First-principles data

- Ag4 La5 Sn1 in P4/mmm, tetragonal, sheared by +3.38% between the [110] and [001] axes: BLYP density of states N(E) averaged over approximately E_F ± 0.2 eV 1.159 states/eV per atom, total energy per atom referenced to zero strain 1.562 meV atom⁻¹, tangential stress 0.500 GPa
- Al4 Sb3 Se1 in Cmmm, orthorhombic: BEEF-vdW volume 23.3 A^3/atom
- S2 V5 in I4/mmm, tetragonal: DFT (LDA) (remark: doubtful: it includes the strain energy of another functional's geometry) enthalpy of formation -0.66 eV per atom
- Hf2 Ni1 Pt1 Si4 in Pm, monoclinic, (001) in-plane biaxial strain of +1.5%: AM05 calculated energy gap 0.00 eV
- AgAlS2 in R3m: SCAN volume 18.3 A^3/atom; vs measured: AgAlS2 (P3m1): volume = 18.14 Å³/atom (diffraction)
- Co1 Fe5 Ni2 in I4/mmm, tetragonal: MEAM (force field) frequency of the lowest Γ-point optical mode (negative values denote imaginary frequencies) 122.2 1/cm
- 4H-zinc sulfide, P63mc before relaxation: optPBE-vdW calculated energy gap 1.99 eV; vs measured: band gap = 3.85 eV (4H)
- In1 Na4 S8 Sc1 Y2 in C2/m, monoclinic, keeping the Na₄Y₂ScInSe₈ lattice: DFT-PBEsol harmonic average of the effective mass of holes over crystal directions 0.530 m0
- Ba3SrNb2O9 in P-3m1, -1.2% uniaxial strain along [11-20]: DFT-PBEsol total energy per atom referenced to zero strain 1.143 meV atom⁻¹, tension-positive uniaxial stress -1.875 GPa
- Nb2 V9 in C2/m, monoclinic, under an applied pressure of 6 GPa: DFT-r2SCAN maximum first-shell bond length around niobium 2.654 Å, (V − V_0)/V_0 -2.995 %
- HfZrPt2Pd4 in P4/mmm, +1.6% biaxial strain in the (110) plane: DFT-r2SCAN (remark: doubtful: the average over energy may be far from the value at the Fermi level itself, and can even change the other way) density of states N(E) averaged over approximately E_F ± 0.2 eV 0.255 states/eV per atom
- F2 Ge1 O6 P2 in P3̄, trigonal, keeping the TiP₂O₆F₂ lattice: HSE06+D3(BJ) calculated energy gap 6.55 eV
- Ba3 Fe1 O9 Ta2 in P3̄m1, trigonal: r2SCAN+rVV10 (remark: doubtful: the run may have ended in a false, metastable or unconverged electronic or spin state) density of states N(E) averaged over approximately E_F ± 0.4 eV 0.171 states/eV per atom, spin polarization near the Fermi level -99.91 %
- Mg4IrCu3 in P4/mmm: r2SCAN-L volume 15.1 A^3/atom
- Ge1 In2 Sn1 Te4 in P2/m, monoclinic: DFT-r2SCAN volume 29.8 A^3/atom
- LaAlP2O6 in R-3m, on the lattice of LaAlB2O6: PBEsol+D3(BJ) calculated lowest direct bandgap 3.223 eV